| Formula | Symmetry | System | Method | Remark | Result | measured |
|---|---|---|---|---|---|---|
| Föppl-structure dilithium peroxide | - | - | an optimally tuned hybrid (PBE-based) | - | calculated direct–fundamental bandgap difference (optimally tuned hybrid functional) 0.00 eV; tuned fraction of short-range exact exchange 42.7 %; spread Ω of the Wannier function used in the optimal tuning 1.66 Å² | - |
| hexagonal HoGa3 | P6_3/mmc | - | r2SCAN+rVV10 | - | mass density 8.44 g/cm3; formation energy with respect to competing phases 10 meV atom⁻¹; density of states at the Fermi level 0.27 per eV per atom | HoGa3 (δ, β-PuAl3 type, P63/mmc): density 8.26 g/cm³ (X-ray diffraction) |
| tetragonal Mg4CuIn3 | P4/mmm | - | r2SCAN | - | magnetic moment per atom 0.00 μB per atom | - |
| CaPtF6 | R-3 | - | r2SCAN0 | - | magnetic moment per atom 0.00 μB per atom | - |
| Ag2VO2(AsO4) | P-1 | - | r2SCAN | - | mass density 5.55 g/cm3; formation energy with respect to competing phases 3 meV atom⁻¹; crystal binding energy relative to isolated atoms 4.43 eV per atom | - |
| tetragonal MgHgSi2As4 | I-4 | Ag_i center | a hydrogen-like model (on r2SCAN's band mass) | a hydrogen-like estimate | donor depth below E_c 0.01 eV; ionisation energy of the defect's deepest level with respect to the closer band edge 0.01 eV | - |
| tetragonal ScZr2In | P4/mmm | - | r2SCAN+rVV10 | - | V/N 22.2 Å^3/atom | - |
| trigonal La3N2 | P-3m1 | (10-13)-oriented surface | r2SCAN+rVV10 | - | WF 2.47 eV | - |
| trigonal MnNbCl6 | P-31c | - | r2SCAN+U+rVV10 | the magnetic order is undecided | magnetic moment per atom 0.75 μB per atom | - |
| monoclinic BaSr4O5 | C2/m | - | r2SCAN | - | V/N 18.0 Å^3/atom | - |
| MgRuGe | P4/nmm | - | r2SCAN+rVV10 | - | ΔE_f -0.36 eV per atom | - |
| rhombohedral Bi2MgTe4 | R-3m | - | r2SCAN+rVV10 | - | ΔE_f -0.47 eV per atom | - |
| rhombohedral Ca4ZnO5 | R-3m | - | r2SCAN+rVV10 | - | STH binding energy 0.489 eV; energy of the self-trapped hole level above the valence band maximum 1.42 eV | - |
| rhombohedral Bi4As2S3 | R-3m | V_Bi× center | r2SCAN+rVV10 | - | vacancy-induced Δμ_tot 0.00 μ_B | - |
| tetragonal Zr4FePt | I422 | - | r2SCAN | - | shear modulus 21 GPa; Young's modulus 58 GPa | - |
| calcium-ferrite-type CaGa2O4 | Pnma | (100) surface | r2SCAN+rVV10 | - | E_surf 1.55 J/m2 | - |
| monoclinic Ag2Al2TeSe3 | C2 | - | r2SCAN | - | ΔE_f -0.66 eV per atom | - |
| rhombohedral Bi2Sn3Se6 | R-3m | V_Se× center, under selenium-rich conditions | r2SCAN | - | defect formation energy 1.73 eV | - |
| W2TeS3 | Imm2 | - | r2SCAN+rVV10 | - | mass density 7.95 g/cm3; formation energy with respect to competing phases 47 meV atom⁻¹; crystal binding energy relative to isolated atoms 5.42 eV per atom | - |
| triclinic Sr7GaTi6Ir2O24 | P1 | - | r2SCAN | - | mass density 6.04 g/cm3; formation energy with respect to competing phases 68 meV atom⁻¹; crystal binding energy relative to isolated atoms 6.09 eV per atom | - |
| Sr3Ag2 | P4/mbm | - | SCAN | - | V/N 33.5 Å^3/atom | Sr3Ag2 (R-3): volume 35.54 Å³/atom (diffraction) |
| Ca2GaSn | Amm2 | - | r2SCAN | - | shear modulus 32 GPa; Young's modulus 76 GPa | - |
| wolframite-type nickel(II) molybdate | - | - | r2SCAN+U | - | elongation of the crystal's equilibrium form 1.197; flatness of the Wulff polyhedron 1.16; surface area fraction of the dominant form on the equilibrium crystal shape 26 %; weighted surface energy of the Wulff shape 0.81 J/m2; formation energy ΔE_f for a 5 nm crystallite -1.673 eV per atom; sphericity of the equilibrium crystal shape 0.92 | - |
| trigonal ScAgPo2 | P-3m1 | V_Ag× center, under silver-rich conditions | r2SCAN+rVV10 | - | defect formation energy -0.45 eV | - |
| Tb4P3 | R-3m | - | r2SCAN+D4 | - | shear modulus 42 GPa; Young's modulus 106 GPa | - |
| Heusler ScPd2Sn | Fm-3m | V_Pd× center | r2SCAN with the RPA's correction | - | V_Pd formation energy (RPA-corrected) 1.39 eV | - |
| orthorhombic BaCu2Ge | Pmmn | - | r2SCAN | - | bulk modulus B_0 58 GPa | - |
| AsSe2 | C2 | - | r2SCAN | - | mass density 4.46 g/cm3; formation energy with respect to competing phases 13 meV atom⁻¹; crystal binding energy relative to isolated atoms 2.75 eV per atom | - |
| orthorhombic RbPt5Ge2 | Immm | - | r2SCAN | - | magnetic moment per atom 0.00 μB per atom | - |
| CuCdVO4 | Cmcm | - | r2SCAN | - | ε_∞ (r2SCAN) 5.83 | - |
| tistarite (dititanium trioxide) | - | - | r2SCAN+rVV10 | - | mass density 4.66 g/cm3; formation energy with respect to competing phases 19 meV atom⁻¹; crystal binding energy relative to isolated atoms 6.90 eV per atom | density 4.6 g/cm³ (hexagonal, theoretical density), cohesive energy 6.7 eV per atom (heat of atomization of crystalline solid) |
| rhombohedral MnCo5Ga2 | R-3m | - | r2SCAN | - | shear modulus 95 GPa; Young's modulus 245 GPa | - |